Computed values

Compound  Space group  System  Functional  Result  lab value
tetragonal Al5Cu4Ru  P4/mmm  -  r2SCAN  volume 13.0 Å3/atom  -
CdSiO3  Ibam  -  PBEsol  volume 13.4 Å3/atom  CdSiO3 (P21/c): volume = 12.62 Å³/atom (293 K, diffraction)
RbSnAlF6  P1  -  HSE06  calculated band gap 5.82 eV  -
trigonal Ga4N3As  P3m1  +1.5% (10-10) biaxial strain  r2SCAN+D3(BJ)-ATM  calculated band gap 0.00 eV  -